Computed values

rock-salt RbBr in Fm-3m, No. 225 by r2SCAN+D4 => mean atomic volume 41.1 Å³ per atom; vs experiment: volume 40.65 Å³/atom (diffraction)
AlB2-type YSi2 by DFT-PBE => mean atomic volume 19.2 Å³ per atom; vs experiment: volume 17.53 Å³/atom (diffraction)
zinc-blende Sn0.5Ge0.5, +1.5% biaxial strain parallel to (001) by DFT-PBEsol => mean atomic volume 28.9 Å³ per atom
Pd2CuIn in P3m1 by DFT-r2SCAN => mean atomic volume 15.9 Å³ per atom
Pd2GeSi in Pmm2 by DFT-PBEsol => mean atomic volume 14.7 Å³ per atom
B2 MgAg, pressurized to 10 GPa by DFT-r2SCAN => mean atomic volume 16.1 Å³ per atom; vs experiment: MgAg (Pm-3m) at ambient pressure: volume 18.00 Å³/atom (diffraction)
Co2ZrSi2 in I4/mmm, No. 139 by DFT-PBEsol => mean atomic volume 13.2 Å³ per atom
Mo in Im-3m by DFT-r2SCAN => mean atomic volume 15.6 Å³ per atom; vs experiment: volume 15.59 Å³/atom (diffraction)
cubic Laves phase Au2Bi by DFT (LDA) => mean atomic volume 20.6 Å³ per atom; vs experiment: volume 20.87 Å³/atom (diffraction)
L12 ScPd3 in Pm-3m by DFT-r2SCAN => mean atomic volume 15.8 Å³ per atom; vs experiment: volume 15.79 Å³/atom (diffraction)
rock-salt PbTe in Fm-3m by DFT-PBEsol => mean atomic volume 33.4 Å³ per atom; vs experiment: volume 33.90 Å³/atom (diffraction)
Al2PAs in R3m by DFT (LDA) => mean atomic volume 21.2 Å³ per atom
Al2NP in Pmc21, No. 26 by WC => mean atomic volume 14.8 Å³ per atom
CdZnSSe in P3m1 by WC => mean atomic volume 23.8 Å³ per atom
Mg4TlAg3 in Im-3m, No. 229 by PET-OMAD-S (machine-learned potential) => mean atomic volume 18.9 Å³ per atom
ordered Mg0.75Zn0.25O in Pm-3m, No. 221, -2% biaxial strain parallel to (001) by PET-MAD-S 1.6 (machine-learned potential) => mean atomic volume 9.1 Å³ per atom